First-principles data

At the r2SCAN+rVV10 level, GaCa [Cmcm, No. 63] shows a volume of 25.4 Å³/atom.
According to DFT (r2SCAN), Pd3Te2 [Cmcm, No. 63] has a volume of 19.8 Å³/atom.
According to DFT (r2SCAN), Cu4KGe2 [R-3m, No. 166] has a volume of 18.0 Å³/atom.
At the DFT (r2SCAN) level, PdGeP [P2_13, No. 198] shows a volume of 17.2 Å³/atom.
At the r2SCAN+rVV10 level, MgLiAs [F-43m, No. 216] shows a volume of 19.4 Å³/atom.
According to DFT (r2SCAN), Ir2CsSb2 [I4/mmm, No. 139] has a volume of 28.1 Å³/atom.
According to DFT (r2SCAN), calcium fluoroberyllate [I4_1/a, No. 88] has a volume of 10.8 Å³/atom.
According to DFT (r2SCAN), Zr4In2N5 [P-3m1, No. 164] has a volume of 15.0 Å³/atom.
According to hybrid DFT (HSE06), AlTlSe2 [I4/mcm, No. 140] has a volume of 26.8 Å³/atom.
According to r2SCAN+rVV10, vacancy-ordered double perovskite rubidium hexachlorotellurate [Fm-3m, No. 225] has a volume of 29.0 Å³/atom. In experiments on it, the volume is 29.66 Å³/atom (diffraction).
According to DFT (r2SCAN), Pd2SrAs2 [I4/mmm, No. 139] has a volume of 19.9 Å³/atom.
At the DFT (r2SCAN) level, AlLuB2O6 [C2/c, No. 15] shows a volume of 8.4 Å³/atom.